Task: estimate the DFT-PBEsol result for Si-site Ga (site 2 of 2) in Pd1 Pt1 Si2 (Pmn21) (6.25% Ga).
Answer: lattice constant a 3.553 Å, lattice constant b 5.549 Å, lattice constant c 5.988 Å, mean distance from the doped site to its 8 nearest neighbours 2.633 Å and change in volume per atom 0.267 %

Measurements on LiAl (Fd-3m) find a = 6.376 Å.
Q: What does DFT-PBE give for β-LiAl (Fd-3m)?
A: The lattice constant a is 6.354 Å.

Q: What does DFT-PBEsol give for Mg-site In (site 2 of 2) in Ge1 Mg2 O6 Sn1 (R3) (1 in 8)?
A: The lattice constant a is 5.188 Å, the lattice constant c is 13.96 Å, the mean distance from the doped site to its 6 nearest neighbours is 2.188 Å and the change in volume per atom is 2.901 %.

Q: What does DFT-PBEsol give for Hg-site Al in zinc-blende HgSe (6.25% Al)?
A: The lattice constant a is 6.121 Å, the mean distance from the doped site to its 4 nearest neighbours is 2.440 Å and the change in volume per atom is -0.584 %.

Task: estimate the DFT (LDA) result for Pb substituting for In (next to 4 P) in In2PAs (P-4m2) (6.25% Pb).
Answer: lattice constant a 4.208 Å, lattice constant c 11.85 Å, mean distance from the doped site to its 4 nearest neighbours 2.669 Å and change in volume per atom 1.494 %

Task: estimate the DFT-PBEsol result for B3P2As (I-4m2).
Answer: lattice constant a 3.256 Å, lattice constant c 13.83 Å, density 3.836 g/cm³, mean distance to the nearest neighbour 1.981 Å and mean distance from As to its 4 nearest neighbours 2.041 Å

Q: What does DFT-PBEsol give for As-site Si (site 2 of 4) in Al5 As6 Ga1 (Pmm2) (1 in 12)?
A: The lattice constant a is 4.003 Å, the lattice constant b is 12.02 Å, the lattice constant c is 5.732 Å, the mean distance from the doped site to its 4 nearest neighbours is 2.428 Å and the change in volume per atom is 0.057 %.

Q: What does DFT-PBEsol give for As2 Ni4 Zr1 (P42/mnm)?
A: The lattice constant a is 6.991 Å and the lattice constant c is 3.711 Å.